DFT results

| formula | symmetry | system | functional | remark | V/N [Å³/atom] | lab value |
|---|---|---|---|---|---|---|
| Sn2S2SeTe | P3m1 | - | r2SCAN+rVV10 | - | 26.0 | - |
| monoclinic ordered Sn0.5Ge0.5Se0.75Te0.25 | Pm | under biaxial strain of -0.75% in the (001) plane | rev-vdW-DF2 | - | 26.7 | - |
| H-phase Ti2CS | - | under an applied pressure of 8 GPa | PBE | - | 12.0 | Ti2CS (P63/mmc) at ambient pressure: volume = 12.49 Å³/atom (diffraction) |
| Mn3Fe5 | Cmm2 | - | MACE-MPA-0 (machine-learned potential) | - | 11.2 | - |
| rhombohedral ordered ZnS0.5Te0.5 | R3m | - | PBE+D3 | - | 24.1 | - |
| orthorhombic InB3N2P2 | Amm2 | - | PBEsol | - | 12.0 | - |
| AuPd4 | R-3m | - | PBE | - | 15.9 | - |
| trigonal CaZn3O4 | P3m1 | - | rigid-ion Morse (force field) | - | 13.2 | - |
| cubic RbTaF3 | Pm-3m | - | PBE | doubtful: a missing or small moment may come from starting with too little spin, or none | 16.6 | - |
| rhombohedral chromium(III) fluoride | R-3c | - | SevenNet-l3i5 (machine-learned potential) | - | 12.7 | - |
| α-lithium gallate | - | - | LDA | - | 8.7 | LiGaO2 (Pna21): volume = 10.75 Å³/atom (diffraction) |
| orthorhombic ordered Sn0.5Ge0.25Si0.25O2 | Cmmm | under biaxial strain of -1.5% in the (010) plane | PBEsol | - | 10.1 | - |
| ilmenite-type lithium niobate | R-3 | under an applied pressure of 12 GPa | PET-OMAD-S (machine-learned potential) | - | 9.8 | LiNbO3 (R-3) at ambient pressure: volume = 11.26 Å³/atom (diffraction) |
| 4H-germanium carbide | - | under biaxial strain of -1% in the (0001) plane | SCAN | - | 11.7 | - |
| Ti2CdSi | I4/mmm | - | r²SCAN | - | 16.3 | - |
| tetragonal Li2PbSn | P4/mmm | - | MACE-MPA-0 (machine-learned potential) | - | 21.8 | - |
| Mn3Fe3Ga2 | C2/m | +1.6% biaxial strain in the (010) plane | PBEsol | - | 11.6 | - |
| monoclinic CoFeTiO5 | Cm | - | PBEsol | - | 10.0 | - |
| rhombohedral ordered KCl0.5Br0.5 | R-3m | under biaxial strain of -1% in the (0001) plane | MACE-MPA-0+D3(BJ) (machine-learned potential) | - | 32.8 | - |
| tetragonal SnMgO2 | P4mm | - | rVV10 | - | 18.1 | - |
| hexagonal GaBS2 | P-6m2 | - | rev-vdW-DF2 | - | 17.3 | - |
| cubic thallium(I) chloride | Fm-3m | - | PET-OMat-S (machine-learned potential) | - | 34.7 | TlCl (Pm-3m): volume = 29.68 Å³/atom (diffraction) |
| SnSiO4 | C2 | -2% uniaxial strain along [100] | PBE | - | 18.5 | - |
| tetragonal ordered SrZr0.5Ti0.5O3 | P4/mmm | - | SevenNet-0 (machine-learned potential) | - | 13.6 | - |